{"compound": "La2AuSb4", "space_group": "P-4m2, tetragonal", "system": "Sn-for-Sb substitution (site 2 of 3), 25% Sn doping", "method": "vdW-DF-C09", "D(E) averaged from about 0.4 eV below to about 0.4 eV above EF [states/eV per atom]": 0.541}
{"compound": "In2Ga3N5", "space_group": "I-4m2", "system": "O substituting for N (site 2 of 3), 1 in 25", "method": "HSE06 hybrid DFT", "calculated largest gap near EF [eV]": 1.334, "calculated occupied-unoccupied gap [eV]": 0.000, "experiment": "In2Ga3N5 (alloy, P63mc): band gap 2.05 eV (film, optical transmission)"}
{"compound": "InAl3P2As2", "space_group": "R3m, rhombohedral", "system": "(11-20) face, 8.0 Å thin film", "method": "DFT (PBEsol)", "calculated smallest valence-to-conduction band gap at the same k-point [eV]": 1.482}
{"compound": "Hf3Ti2Se8Te2", "system": "Sb substituting for Se (site 1 of 8) in a sheet, 1 in 16", "method": "DFT-LDA", "workfunction [eV]": 5.51}
{"compound": "TiTa2Nb2", "space_group": "C2/m", "method": "DFT (PBEsol)", "volume [Å³ per atom]": 17.4}
{"compound": "Ge3Te4", "space_group": "C2/m, monoclinic", "method": "HSE06 hybrid DFT", "remark": "doubtful: it includes the strain energy of another functional's geometry", "formation enthalpy [eV atom⁻¹]": 0.01}
{"compound": "Pb4S2SeTe", "space_group": "R-3m, rhombohedral", "system": "(10-10) face, 5.0 Å thin film", "method": "HSE06 hybrid DFT", "γ_surf [J m-2]": 0.24}
{"compound": "B5P2AsSb2", "space_group": "Imm2, orthorhombic", "system": "(010) face, 3.4 Å thin film", "method": "HSE06 hybrid DFT", "ionization potential [eV]": 5.43}
{"compound": "Ti5Si3", "space_group": "P63/mcm", "method": "r2SCAN meta-GGA", "D(E) averaged from about 0.4 eV below to about 0.4 eV above EF [states/eV per atom]": 0.636}
{"compound": "Ti2WTa2C5", "space_group": "R3m, rhombohedral", "system": "neutral vacancy on the C sublattice (next to 3 Ti and 3 W), 40-atom supercell", "method": "r2SCAN meta-GGA", "average outward relaxation of the first-neighbor shell around the defect [Å]": 0.073, "maximum displacement of a host atom from its unrelaxed position [Å]": 0.075}
{"compound": "ε-Ti2N", "space_group": "P42/mnm", "system": "(001) surface, 7.5 Å film", "method": "r2SCAN meta-GGA", "D(E) averaged from about 0.2 eV below to about 0.2 eV above EF [states/eV per atom]": 0.949}
{"compound": "Sr3Y2Pt4", "space_group": "C2/m, monoclinic", "method": "optB86b-vdW", "D(E) averaged from about 0.4 eV below to about 0.4 eV above EF [states/eV per atom]": 0.569}